| Formula | Symmetry | System | Functional | Remark | Result | expt. |
|---|---|---|---|---|---|---|
| tetragonal NaSbZn (100) | P4/nmm | 4.5 Å thick | PBE | - | ionization potential (IP) 3.42 eV | - |
| monoclinic AgLiNbO6Ta | C2 | - | SevenNet-0 (machine-learned potential) | - | shear modulus (VRH average) 17.69 GPa; VRH-averaged elastic modulus E 49.13 GPa; ω_max(Γ) of the simulation cell 734.0 cm-1; ν (Hill average) 0.389; polycrystalline longitudinal sound velocity 4.062 km/s; S-wave velocity of the polycrystalline material 1.732 km/s | - |
| Pt2GeSi | Pmma | (100) surface, 7.4 Å film | SevenNet-l3i5 (machine-learned potential) | - | surface energy per unit area 0.67 J m⁻² | - |
| face-centered cubic Sn (001) | - | 9.5 Å thick | LDA | - | density of states within about 0.2 eV of the Fermi energy 0.506 states/eV per atom | - |
| monoclinic Al3Ga2InSb6 | C2 | - | PET-OMat-S+D3(BJ) (machine-learned potential) | - | shear modulus (VRH average) 26.37 GPa; VRH-averaged elastic modulus E 67.45 GPa; ω_max(Γ) of the simulation cell 321.5 cm-1; ΔH_mix relative to GaAlSb2 (P-4m2) and InAlSb2 (P-4m2) 1.171 meV per atom; ν (Hill average) 0.279; H_V (empirical estimate) 3.982 GPa | - |
| trigonal ordered AlP0.5As0.5 (11-20) | P3m1 | 11.8 Å thick | PBE | - | calculated band gap 1.63 eV | - |
| chalcopyrite AgGaSe2 | - | - | PBE | - | lattice parameter a 6.047 Å; lattice parameter c 11.25 Å | a = 5.989 Å (powder X-ray diffraction) |
| tetragonal Co3Fe4Pt | P4/mmm | - | r2SCAN | - | formation energy from the elements -0.21 eV per atom | - |
| CdH2O2 | - | sheet | PBEsol | - | conduction band minimum below the vacuum level 2.09 eV | - |
| monoclinic Al4CdSe8Zn | C2 | - | PBEsol+D3 | - | formation energy from the elements -0.80 eV per atom | - |
| pyrite CoS2 (001) | - | 8.1 Å thick | PBEsol | - | mean nearest-neighbour (NN) spacing 2.171 Å; geometric slab thickness excluding atomic radii 6.660 Å; shortest interatomic distance 2.141 Å | - |
| monoclinic As2Te3 | C2/m | - | PET-OMat-S+D3(BJ) (machine-learned potential) | - | formation energy from the elements -0.02 eV per atom | formation enthalpy -9 kcal/mol (298 K) |
| rhombohedral ordered AlP0.2As0.8 | R3m | - | PBE+D3 | doubtful: it includes the strain energy of another functional's geometry | formation energy from the elements -0.53 eV per atom | - |
| FeB-type NiY | Pnma | - | PBEsol | - | lattice parameter a 7.069 Å; unit cell dimension b 4.055 Å; lattice parameter c 5.410 Å; mass density 6.321 g/cm^3; mean nearest-neighbour (NN) spacing 2.655 Å; shortest interatomic distance 2.470 Å | a = 7.156, b = 4.124, c = 5.515 Å (diffraction, on the paper's own axes) |
| trigonal AsBrCd2 (11-20) | P3m1 | 4.4 Å thick | PBEsol | - | surface energy per unit area 0.15 J m⁻² | - |
| rhombohedral AlC3SiTi5 | R3m | - | MS2 | - | density of states within about 0.4 eV of the Fermi energy 0.315 states/eV per atom | - |